First-principles data

TmPt2Sn [P63/mmc]
functional: r²SCAN
Drude plasma frequency: 4.9 eV
rms Fermi velocity: 0.66 ×10⁶ m/s
electronic density of states N(E_F) for both spin directions: 0.41 per eV per atom
electron-phonon interaction constant λ_el-ph: 0.32
transport electron-phonon coupling constant: 0.33
median phonon energy weighted by α_tr²F(ω)/ω: 11 meV

LaPtAuGa2 [P4/nmm]
functional: PBEsol + spin-orbit coupling
Drude plasma frequency: 4.1 eV
rms Fermi velocity: 0.47 ×10⁶ m/s
electronic density of states N(E_F) for both spin directions: 0.59 per eV per atom
electron-phonon interaction constant λ_el-ph: 0.73
transport electron-phonon coupling constant: 0.77
median phonon energy weighted by α_tr²F(ω)/ω: 7.2 meV

TmPtAl [Pnma]
functional: r²SCAN
ħω_p,a: 4.1 eV
ħω_p,b: 4.1 eV
c-axis plasma frequency: 3.1 eV

Ti5S4 [I4/m]
functional: r²SCAN
Drude plasma frequency: 2.4 eV
rms Fermi velocity: 0.19 ×10⁶ m/s
electronic density of states N(E_F) for both spin directions: 0.98 per eV per atom
electron-phonon interaction constant λ_el-ph: 0.78
transport electron-phonon coupling constant: 0.77
median phonon energy weighted by α_tr²F(ω)/ω: 25 meV

Ca2NiPt2 [Immm]
functional: r²SCAN
Drude plasma frequency: 3.5 eV
rms Fermi velocity: 0.47 ×10⁶ m/s
ħω_ln: 13 meV
root-mean-square phonon energy ħω_2 weighted by electron–phonon coupling: 16 meV
λ⟨ω²⟩: 44 meV²
phonon energy ħω where cumulative λ(ω) reaches λ/2: 12 meV

BaRhPdSn2 [P4/nmm]
functional: r²SCAN
ħω_p,a: 4.4 eV
c-axis plasma frequency: 3.0 eV

WRu3 [P63/mmc]
functional: r²SCAN
Drude plasma frequency: 5.7 eV
rms Fermi velocity: 0.39 ×10⁶ m/s
electronic density of states N(E_F) for both spin directions: 1.12 per eV per atom
electron-phonon interaction constant λ_el-ph: 0.87
transport electron-phonon coupling constant: 0.87
median phonon energy weighted by α_tr²F(ω)/ω: 18 meV

Zr2ZnN [Cmcm]
functional: r²SCAN
Drude plasma frequency: 3.2 eV
rms Fermi velocity: 0.35 ×10⁶ m/s
electronic density of states N(E_F) for both spin directions: 0.49 per eV per atom
electron-phonon interaction constant λ_el-ph: 0.64
transport electron-phonon coupling constant: 0.72
median phonon energy weighted by α_tr²F(ω)/ω: 19 meV

alpha-yttrium trialuminide
functional: r²SCAN
ħω_p,a: 3.6 eV
c-axis plasma frequency: 5.8 eV

BaIrCuAl5 [Imm2]
functional: r²SCAN
ħω_p,a: 5.5 eV
ħω_p,b: 3.5 eV
c-axis plasma frequency: 3.8 eV

Nb3S4 [P63/m]
functional: r²SCAN
Drude plasma frequency: 1.7 eV
rms Fermi velocity: 0.19 ×10⁶ m/s
electronic density of states N(E_F) for both spin directions: 0.61 per eV per atom
electron-phonon interaction constant λ_el-ph: 0.79
transport electron-phonon coupling constant: 1.18
median phonon energy weighted by α_tr²F(ω)/ω: 16 meV

HfRh3Zn2 [P-3m1]
functional: r²SCAN
ħω_p,a: 4.3 eV
c-axis plasma frequency: 3.5 eV

hexagonal palladium silicide
functional: r²SCAN
ħω_p,a: 4.2 eV
c-axis plasma frequency: 5.1 eV
measured: plasma energy 2.8 eV (Drude fit to optical constants)

DyPt2Si [Pnma]
functional: r²SCAN
ħω_p,a: 2.3 eV
ħω_p,b: 3.1 eV
c-axis plasma frequency: 3.0 eV

Sc3RhGaAl2Ge2 [Amm2]
functional: r²SCAN
Drude plasma frequency: 2.7 eV
rms Fermi velocity: 0.41 ×10⁶ m/s
ħω_ln: 22 meV
root-mean-square phonon energy ħω_2 weighted by electron–phonon coupling: 24 meV
λ⟨ω²⟩: 170 meV²
phonon energy ħω where cumulative λ(ω) reaches λ/2: 23 meV

LaPt [Cmcm]
functional: PBEsol + spin-orbit coupling
ħω_p,a: 5.0 eV
ħω_p,b: 4.0 eV
c-axis plasma frequency: 5.8 eV